* Zr2V2C3N (R-3m, rhombohedral): PBEsol heat of formation -0.9 eV/atom
* C36H32O4 (P-1, triclinic), pressurized to 2 GPa: PET-OMat-S+D3(BJ) (machine-learned potential) atomic volume 8 Å³ per atom [measured: C36H32O4 (P-1) at ambient pressure: volume 9.75 Å³/atom (293 K, diffraction)]
* FeCo5Li2 (I4/mmm): r2SCAN net magnetic moment μ 1.4 Bohr magnetons per atom
* silver mercury tin sulfide (Ag2HgSnS4) (Ama2, orthorhombic): SevenNet-l3i5 (machine-learned potential) min. optical phonon freq. at Γ (imag. as negative) 26.25 1/cm
* Bi2O2Se (I4/mmm, tetragonal), +1.5% strain applied along the [100] axis: HSE06 computed E_g 1.0 eV
* calcium vanadium oxide (Ca2VO4) (I4/mmm, tetragonal): r²SCAN+rVV10 net magnetic moment μ 0.1 Bohr magnetons per atom
* C4H7N3S2 (P21/c, monoclinic): SevenNet-0+D3(BJ) (machine-learned potential) (remark: doubtful: it relaxed to a cell whose proportions differ from the given one's by over 8%) min. optical phonon freq. at Γ (imag. as negative) 24.45 1/cm
* beryllium tin lead phosphide (Be2SnPbP4) (I-4, tetragonal): PET-OMAD-S (machine-learned potential) (remark: without LO-TO splitting) highest Γ-point phonon frequency 601 1/cm
* bcc Al, pressurized to 5 GPa: OFR2 D(E) averaged from about 0.2 eV below to about 0.2 eV above E_F 0.394 states/eV per atom, average v_F 15.84 10⁵ m/s
* intermetallic RuIrNi2Al4 (Pmm2, orthorhombic): LDA D(E) averaged from about 0.2 eV below to about 0.2 eV above E_F 0.439 states/eV per atom
* osmium thallium bromide (OsTlBr6) (R-3m, rhombohedral): LDA net magnetic moment μ 0.0 Bohr magnetons per atom
* intermetallic MnIrPt6 (I4/mmm, tetragonal): HSEsol computed E_g 0.0 eV
* intermetallic NiCo (Pmma, orthorhombic), pressurized to 9 GPa: r2SCAN net magnetic moment μ 1.3 Bohr magnetons per atom [measured: Co0.5Ni0.5 (alloy, fcc, Fm-3m) at ambient pressure: saturation moment per atom 1.173 μB (298 K)]
* intermetallic W3Mo3Pt2 (P-4m2, tetragonal), (001)-plane biaxial strain: +2.4%: optPBE-vdW atomic volume 16 Å³ per atom
* intermetallic Fe2PtAl3 (P4/mmm, tetragonal), +1% strain applied along the [100] axis: LDA net magnetic moment μ 0.1 Bohr magnetons per atom
* Mo3Se4 (R-3m), on the lattice of Bi3Se4: r²SCAN+rVV10 D(E) averaged from about 0.2 eV below to about 0.2 eV above E_F 0.758 states/eV per atom, C11 163.3 GPa, C12 43.20 GPa, C13 0.46 GPa, C33 -1.92 GPa, C44 -1.00 GPa
* manganese palladium nickel antimonide (Mn2PdNiSb2) (R3m, rhombohedral): PBEsol heat of formation -0.2 eV/atom
* Ba2TiSTe2Se (Immm): HSE06 D(E) averaged from about 0.2 eV below to about 0.2 eV above E_F 0.023 states/eV per atom
* Rb4NaAgLi2Te4 (I-42m): HSE06 computed direct band gap 2.540 eV
* cadmium chromium selenide (CdCr2Se4) (Fd-3m, cubic), at the lattice parameters of CdCr2S4: BLYP net magnetic moment μ 0.9 Bohr magnetons per atom [measured: CdCr2Se4 (spinel, Fd-3m): saturation moment per atom 0.849 μB (single crystal, 4.2 K, flux grown)]
* BaPb2Te2Se (Immm), on the lattice of SrPb2Te2Se: PBEsol computed E_g 1.1 eV
* C3H3BrN2S3 (P21/m, monoclinic), (001)-plane biaxial strain: -1.5%: HSEsol computed E_g 2.2 eV
* PbGe3O8 (C2/m, monoclinic), +1.6% strain applied along the [010] axis: r2SCAN atomic volume 10 Å³ per atom
* sodium barium cobalt hydride (NaBaCoH6) (F-43m, cubic), +1.12% shear, axes [110] and [001]: vdW-DF2 strain energy E_s 0.064 meV atom⁻¹, shear stress τ 0.122 GPa